Simulation summary

ordered Ga0.5Al0.5As0.5P0.5 (P3m1); r²SCAN; maximum zone-centre vibrational frequency of the computational cell: 423.0 cm-1
ordered Sn0.25Ge0.5Si0.25O2 (C2/m), substitutional Ga impurity at the Sn site, 1/4 substitution; r²SCAN; unit-cell parameter a: 8.772 Å; lattice constant b: 5.823 Å; c-axis length: 4.449 Å; avg. dopant–NN distance (6 neighbors): 1.968 Å; atomic volume change ΔΩ/Ω_0: -1.084 %
ordered W0.5Mo0.5Ge0.5Si1.5 (Amm2), (010) surface, 4.6 Å thick; PBE+rVV10L (remark: doubtful: it includes the strain energy of another functional's geometry); surface formation energy: 2.30 J/m^2
NSr2 (R-3m), (11-20) surface, 7.6 Å thick; r2SCAN+D3(BJ); surface formation energy: 0.71 J/m^2
orthorhombic PtSi (Pnma), (010) surface, 5.4 Å film; GGA-PBE; density of states within about 0.4 eV of the Fermi energy: 0.434 states/eV per atom
GeSiO4 (Pmmm); HSE; computed largest E_g near the Fermi energy: 5.015 eV; computed HOMO-LUMO gap: 5.015 eV
BaLi4P2 (I41/amd); GGA-PBEsol; frequency of the lowest Γ-point optical mode (negative values denote imaginary frequencies): 31.88 cm-1
Cl3Zr (P63/mcm), substitutional S impurity at the Cl site, 1/18 substitution; rev-vdW-DF2 (remark: doubtful); density of states within about 0.4 eV of the Fermi energy: 0.183 states/eV per atom
Ge2NiPt (Pmn21); GGA-PBE; density of states within about 0.2 eV of the Fermi energy: 0.347 states/eV per atom
AuLiSn (P63/mmc); GGA-PBE; unit-cell parameter a: 4.743 Å; c-axis length: 6.144 Å; theoretical density: 8.950 g/cm³; average nearest-neighbour interatomic distance: 2.850 Å; minimum nearest-neighbour distance: 2.738 Å; vs experimental value: a = 4.671, c = 6.037 Å (X-ray diffraction)
Cs2SiF6 (Fm-3m), (110) surface, 9.4 Å film; r²SCAN; valence band maximum below the vacuum level: 8.21 eV
ordered GaS0.5Se0.5, ultrathin sheet; PBEsol+D3 (remark: doubtful); conduction band minimum below the vacuum level: 4.21 eV
In6Te3Se2S (Cm); PBE+D3(BJ); volume: 28.0 Å³ per atom
FePTe3 (C2/m); rVV10 (remark: doubtful); density of states within about 0.2 eV of the Fermi energy: 0.584 states/eV per atom
Ge2N4Si (Imma), neutral Ge-on-Si antisite defect, cell size N_atoms = 28; HSE06@PBE; computed largest E_g near the Fermi energy: 3.444 eV; computed HOMO-LUMO gap: 3.444 eV
Si2N2O (Cmc21); SCAN (remark: doubtful: it includes the strain energy of another functional's geometry); ΔE_f: -1.88 eV/atom; vs experimental value: formation enthalpy -888 kJ/mol (powder, 298.15 K, Knudsen-cell mass spectrometry)